Calculated properties

compound  space group  case  theory  remark  result  experimental value
Mg3B2N4  No. 21  -  HSE06  -  theoretical least direct gap 4.23 eV; density 1.90 g/cm³; energy above competing phases 102 meV/atom  -
ZrPb  No. 63  (111) surface  r2SCAN  -  surface energy 0.8 J/m2  -
PdSeS  No. 4  H interstitial (H(i))  r²SCAN+rVV10, against HSE06's band edges  -  defect's donor level, below the conduction-band bottom 0.58 eV; defect's acceptor level, above the valence-band top 0.79 eV; defect's deepest level, from the nearer band edge 0.58 eV; formation energy of interstitial H⁺ at the valence-band top 0.68 eV  -
NbTcOsAl  No. 216  (311) surface  r2SCAN  -  surface energy 3.0 J/m2  -
Ba3PtZrSe4S2  No. 9  -  HSE06  -  theoretical band gap 2.3 eV  -
Nb2O5  No. 5  -  r2SCAN  -  volume 14 Å³/atom  Nb2O5 (C2/c): volume = 11.91 Å³/atom (diffraction)
Bi2ZnTe2S2  No. 166  -  r²SCAN+rVV10  -  formation energy -0.4 eV/atom  -
Pt2SnBi  No. 187  (10-10) surface, sites: 1  RPA, on RPBE's structures  -  adsorption energy of H in the RPA -0.35 eV  -
Pb3Ru3O10  No. 141  -  r2SCAN  -  density 8.75 g/cm³; energy above competing phases -7 meV/atom; cohesive energy 4.74 eV/atom; states at Fermi level 0.28 per eV per atom  -
PbSiO4  No. 141  -  r2SCAN  -  theoretical least direct gap 0.89 eV  -
chalcopyrite MgSnP2  -  (110) surface  r2SCAN  -  surface energy 0.8 J/m2  -
Sn3O4  No. 14  -  r²SCAN+rVV10  -  exfoliation energy 25.4 meV/Å²  -
Ag2CdGeS4  No. 7  -  r2SCAN  -  theoretical least direct gap 1.34 eV  Ag2CdGeS4 (Pna21): band gap = 2.32 eV (UV/vis/NIR diffuse reflectance)
Pt31GeS32  Cm  -  r²SCANh  -  magnetic moment 0.0 μB/atom  -
Fe2Pt4Si  P4/mmm  neutral Fe vacancy, Fe-rich  r2SCAN  -  formation energy 1.3 eV  -
CuRh2O3(OH)  No. 11  -  r²SCAN+D4  -  shear modulus 48 GPa; Young's modulus 132 GPa  -
Ac2Te2O7  No. 227  (111) surface  r2SCAN  perhaps lowered by a distortion  surface energy 0.2 J/m2  -
LiNbMoO6  P-421m  -  r²SCAN+rVV10  -  volume 11 Å³/atom  -
ZnSiTeO6  P42nm  (201) surface  r2SCAN  may be polar  surface energy 1.3 J/m2  -
ScTiP2  R-3m  -  r²SCAN+rVV10  -  volume 17 Å³/atom  -
TaPtAl  No. 216  (111) surface  r2SCAN  may be polar  surface energy 2.2 J/m2  -
NaGd2Os5Si5  No. 129  -  r2SCAN  -  shear modulus 62 GPa; Young's modulus 156 GPa  -
Sr3Ru2O9  No. 166  -  r2SCAN  -  density 5.83 g/cm³; energy above competing phases 7 meV/atom; cohesive energy 5.13 eV/atom; states at Fermi level 0.41 per eV per atom  -
Cd3ZnP8  P21  -  r2SCAN  -  electronic permittivity by r2SCAN 8.97  -